Simulation summary

Sr₂TiSnO₆ (No. 225) | DFT (PBE) | theoretical density: 5.566 g/cm³ | mean nearest-neighbour distance: 2.151 Å | a-axis lattice constant: 8.054 Å | avg. distance from Sr to its 12 NNs: 2.848 Å
ordered GaTe₀.₅S₀.₅ (No. 31) | DFT (PBE) | theoretical density: 4.329 g/cm³ | mean nearest-neighbour distance: 2.434 Å | a-axis lattice constant: 3.987 Å | lattice parameter b: 6.191 Å | lattice constant c: 9.297 Å | avg. distance from Te to its 3 NNs: 2.671 Å
Sc₂InCu₃O₆ (No. 12) | DFT (PBEsol) | theoretical density: 5.230 g/cm³ | mean nearest-neighbour distance: 1.899 Å | a-axis lattice constant: 5.618 Å | lattice parameter b: 9.736 Å | lattice constant c: 6.000 Å | angle β between the conventional lattice vectors a and c: 108.1 deg
Sc2Ta2AlGa3Si4 (C2) | DFT (PBE) | theoretical density: 6.660 g/cm³ | mean nearest-neighbour distance: 2.687 Å | a-axis lattice constant: 9.105 Å | lattice parameter b: 8.635 Å | lattice constant c: 5.077 Å | angle β between the conventional lattice vectors a and c: 91.32 deg
Sr₂HfTiO₆ (No. 225) | DFT (PBEsol) | theoretical density: 6.484 g/cm³ | mean nearest-neighbour distance: 2.133 Å | a-axis lattice constant: 7.988 Å | avg. distance from Ti to its 6 NNs: 1.948 Å | avg. distance from Hf to its 6 NNs: 2.046 Å
zinc metastannate (ZnSnO₃) (No. 72) | DFT (PBE) | theoretical density: 4.336 g/cm³ | mean nearest-neighbour distance: 1.970 Å | a-axis lattice constant: 10.44 Å | lattice parameter b: 11.35 Å | lattice constant c: 5.998 Å | avg. distance from Sn to its 4 NNs: 1.962 Å
seifertite (SiO2) (Pbcn) | r2SCAN meta-GGA | theoretical density: 4.342 g/cm³ | mean nearest-neighbour distance: 1.765 Å | a-axis lattice constant: 4.072 Å | lattice parameter b: 5.031 Å | lattice constant c: 4.486 Å | avg. distance from Si to its 6 NNs: 1.783 Å; vs measured: density = 4.3 g/cm³ (seifertite), a = 4.099, b = 5.018, c = 4.547 Å (powder, on the paper's own axes)
ordered GaSb₀.₇₅P₀.₂₅ (No. 215) | DFT (PBE) | theoretical density: 5.096 g/cm³ | mean nearest-neighbour distance: 2.542 Å | a-axis lattice constant: 6.037 Å | avg. distance from P to its 4 NNs: 2.468 Å | avg. distance from Sb to its 4 NNs: 2.666 Å
ZnCd₃Ge₂Si₂O₁₂ (No. 1) | r2SCAN meta-GGA | theoretical density: 6.916 g/cm³ | mean nearest-neighbour distance: 1.894 Å | a-axis lattice constant: 5.097 Å | lattice parameter b: 5.132 Å | lattice constant c: 7.307 Å | avg. distance from Zn to its 4 NNs: 2.104 Å
MgCd₃Zn₄O₈ (No. 166) | DFT (PBEsol) | theoretical density: 7.105 g/cm³ | mean nearest-neighbour distance: 2.179 Å | a-axis lattice constant: 6.277 Å | lattice constant c: 15.43 Å | avg. distance from Mg to its 6 NNs: 2.212 Å | avg. distance from Cd to its 6 NNs: 2.309 Å
Na₄Zn₄AsPSb₂ (No. 107) | DFT (PBEsol) | theoretical density: 4.528 g/cm³ | mean nearest-neighbour distance: 2.741 Å | a-axis lattice constant: 5.976 Å | lattice constant c: 14.43 Å | avg. distance from As to its 4 NNs: 2.614 Å | avg. distance from P to its 4 NNs: 2.511 Å
Cd2Br3Cl (Fmm2) | PBE+D3(BJ) | theoretical density: 4.291 g/cm³ | mean nearest-neighbour distance: 2.564 Å | a-axis lattice constant: 8.130 Å | lattice parameter b: 8.250 Å | lattice constant c: 11.54 Å | avg. distance from Cl to its 2 NNs: 2.507 Å
Na₈SnGeO₆ (No. 1) | DFT (PBEsol) | theoretical density: 3.060 g/cm³ | mean nearest-neighbour distance: 2.123 Å | a-axis lattice constant: 5.733 Å | lattice parameter b: 5.798 Å | lattice constant c: 8.657 Å | avg. distance from Sn to its 3 NNs: 2.037 Å
In₂Ga₂As₃N (No. 42) | DFT (PBEsol) | theoretical density: 5.818 g/cm³ | mean nearest-neighbour distance: 2.228 Å | a-axis lattice constant: 7.861 Å | lattice parameter b: 7.955 Å | lattice constant c: 11.10 Å | avg. distance from N to its 4 NNs: 2.099 Å
In₂Ga₂PSbAs₂ (No. 5) | DFT (PBE) | theoretical density: 5.124 g/cm³ | mean nearest-neighbour distance: 2.512 Å | a-axis lattice constant: 13.32 Å | lattice parameter b: 6.041 Å | lattice constant c: 6.040 Å | angle β between the conventional lattice vectors a and c: 116.4 deg
Mg₂Ag₄SiGeTe₈ (No. 5) | DFT (PBEsol) | theoretical density: 5.436 g/cm³ | mean nearest-neighbour distance: 2.641 Å | a-axis lattice constant: 8.893 Å | lattice parameter b: 12.36 Å | lattice constant c: 8.899 Å | angle β between the conventional lattice vectors a and c: 90.01 deg